crystal  symmetry  system  method  calculated energy gap [eV]  expt.
PbSnSTe  Pmmn  -  LDA (VWN)  0.00  -
SnSi2O6  C2  ε_biax = -2.4% in the (100) plane  HSE06@PBE  5.20  -
PdGe2 (palladium germanide)  Cmce  -  DFT-PBEsol  0.00  -
ordered Sn0.5Si0.5Se2  I-4  -  DFT (r2SCAN)  1.99  -
Pt4B3  C2/c  on the lattice of Ni4B3  DFT-PBEsol  0.00  -
TiSi3O8  Cmmm  -  hybrid DFT (HSE06)  3.57  -
barium zinc tungstate  Fm-3m  uniaxial strain ∥ [110]: +2.4%  WC  2.87  -
Ta2Ru3Co3 intermetallic  Pmmm  -  r2SCAN+rVV10  0.00  -
KLaSn2O6  P4/mmm  +2.4% biaxial strain in the (001) plane  DFT-PBEsol  1.04  -
tsumgallite (HGaO2)  -  -  HSE06@PBE  5.36  HGaO2 (Pnma): band gap 4.9 eV (nanostructure, UV-vis absorption)
chalcopyrite copper aluminum diselenide  I-42d  -  hybrid DFT (HSE06)  2.11  band gap 2.7 eV
VTiGe2Si2  F222  lattice fixed to that of HfTiGe2Si2  DFT (r2SCAN)  0.00  -
PdPtTe2  P-3m1  at 1 GPa  revPBE  0.00  -
HfTa intermetallic  Cmmm  under +3% shear between [001] and [010]  DFT-PBE  0.00  -
zinc-blende beryllium sulfide  -  -  HSE06@PBE  4.07  band gap 5.5 eV
Pb6SiO8  P6_3mc  -  HSE06@PBE  3.23  -